DyNi(SO4)(OH)3 (Pnma): theory against experiment

Volume. Calculations give 9.96 Å³/atom with r²SCAN+U. Measurements give 9.89 Å³/atom (293 K, diffraction).